Calculated properties

Task: estimate the DFT (LDA) result for a Sb dopant on a Ge site (Sb_Ge) in Ni4GeSi3 [R3] (sublattice concentration 1/4) (remark: doubtful: it includes the strain energy of another functional's geometry).
Answer: ΔE_sub 1.7 eV

Task: estimate the DFT (PBE) result for the (001) surface of high-temperature clinoenstatite (MgSiO3) (5.0 Å thick film).
Answer: calculated band gap 3.2 eV
In the lab, bulk MgSiO3 (enstatite, Pbca) shows a band gap of 8.8 eV (300 K, normal-incidence specular reflectance).

Q: What does HSE06@PBE give for a BiSI(010) slab [Pnma] (8.3 Å thick film)?
A: The EA is 3.6 eV.
Experiment gives BiSI (Pnma) an electron affinity of 4.3 eV (film, nanostructure, UPS ionisation energy minus optical gap).

Q: What does hybrid DFT (HSE06) give for Tl2SeS [Ima2] (remark: doubtful: it includes the strain energy of another functional's geometry)?
A: The excess enthalpy over a mechanical mixture of I4/mcm TlSe and I4/mcm TlS is 3.950 meV per atom.

Task: estimate the PBE+D3(BJ) result for Mo4S7Se [Pm].
Answer: a-axis length 5.477 angstrom, unit cell dimension b 3.163 angstrom and lattice parameter c 12.17 angstrom

Q: What does LDA (VWN) give for the (100) surface of TiSi [Cmmm] (10.9 Å film)?
A: The calculated band gap is 0.0 eV.
In the lab, bulk TiSi (Pnma) shows a band gap of 0 eV (metallic, no gap).

Task: estimate the PET-MAD-S 1.6 (machine-learned potential) result for a neutral Nb monovacancy (V_Nb) (5-fold site) in Nb3MoCN2 [I4mm] (35-atom supercell, referenced to the pure elements).
Answer: ΔEf 2.2 eV

Task: estimate the r2SCAN+D4 result for a (0001) film of Ga (about 12 Å thick, with Al for the outermost Ga).
Answer: work function φ 4.4 eV

Q: What does DFT (PBEsol) give for an In dopant on a Sn site (In_Sn) in SnGeO4 [Pmn2_1] (sublattice concentration 1/4)?
A: The ΔE_sub is 2.3 eV.

Task: estimate the DFT (PBE) result for PdIn4 [Ccce].
Answer: DOS within ~0.4 eV of EF 0.489 states/eV per atom

Q: What does DFT (PBEsol) give for a rock-salt NbC(001) slab [Fm-3m] (4.4 Å thick film)?
A: The mean nearest-neighbour distance is 2.129 angstrom, the distance between the top and bottom atomic planes of the slab is 2.243 angstrom and the shortest interatomic distance is 2.129 angstrom.

Task: estimate the PBE+D3 result for an ultrathin sheet of Bi3SbS3Te3 [Pm] (2-layer slab) (remark: doubtful).
Answer: ionisation energy 5.4 eV

Task: estimate the PBE+D3(BJ) result for an ultrathin sheet of BiSbSe2Te [R3m] (1-layer slab) (remark: doubtful).
Answer: ionisation energy 5.1 eV

Q: What does DFT (PBE) give for a (001)-oriented film of TiSi2 (thickness: approx. 11 Å)?
A: The DOS within ~0.2 eV of EF is 0.556 states/eV per atom.

Task: estimate the DFT (LDA) result for an ultrathin sheet of graphite (C) [P6_3/mmc] (4-layer slab) (remark: doubtful).
Answer: work function φ 4.5 eV
In experiments on C (graphene, P63/mmc), the work function is 4.6 eV (monolayer).

Task: estimate the AM05 result for the (010) surface of InSn [C2/m] (11.3 Å film) (remark: doubtful: it includes the strain energy of another functional's geometry).
Answer: surface energy 0.4 J/m2

Q: What does PBE+D3(BJ) give for a neutral Zr monovacancy (V_Zr) in HfZrSe2Te2 [P2/m] (24-atom supercell, referenced to the pure elements)?
A: The ΔEf is 5.0 eV.

Q: What does PBE+D3(BJ) give for an ultrathin sheet of Cr2MoS6 [C2/m] (1-layer slab)?
A: The cleavage energy is 0.6 J/m2.

Task: estimate the DFT (PBE) result for a N dopant on an O site (N_O) in cubic perovskite SrZrO3 (dopant: N, 8.33%).
Answer: total spin magnetic moment of the cell 1 Bohr magnetons and maximum local spin moment 0.464 Bohr magnetons

Task: estimate the DFT (r2SCAN) result for a neutral Ni interstitial in Co4NiSi10 [C2/m] (45-atom cell, from the pure elements) (remark: doubtful: it includes the strain energy of another functional's geometry).
Answer: ΔEf 0.0 eV

Q: What does DFT (PBEsol) give for AuAg9Bi2 [Cmmm]?
A: The calculated band gap is 0.0 eV.

Task: estimate the DFT (PBE) result for RuGeO4 [Cmmm].
Answer: DOS within ~0.2 eV of EF 0.487 states/eV per atom

Task: estimate the DFT (PBEsol) result for chalcopyrite CuGaSe2 [I-42d] (with +1.2% equibiaxial strain applied parallel to (001)).
Answer: a-axis length 5.657 angstrom and lattice parameter c 10.95 angstrom
Measurements on unstrained CuGaSe2 (I-42d) find a = 5.614 Å.

Task: estimate the PET-MAD-S 1.6 (machine-learned potential) result for the (11-20) surface of NbMoN2 [P-6m2] (8.8 Å film).
Answer: surface energy 1.8 J/m2